Computed values

Formula, Space group, Theory, Result, experimental value
PdSrS, "I41md, no. 109", PBEsol0, theoretical Eg (direct) 1.645 eV, -
L12 TaIr3, Pm-3m, r²SCAN+D3(BJ), volume 15 Å³/atom, volume = 14.67 Å³/atom (diffraction)